DFT results

According to HSEsol, ordered ZnS0.5Te0.5 (#115) (+3% biaxial strain in the (001) plane, other dimensions held) has a calculated minimum direct band gap of 1.739 eV.
According to GW (G0W0 from PBE), B1 CaS (+0.75% biaxial strain in the (001) plane) has a calculated minimum direct band gap of 4.978 eV. Experiment gives unstrained CaS (Fm-3m) a smallest direct gap of 5.34 eV.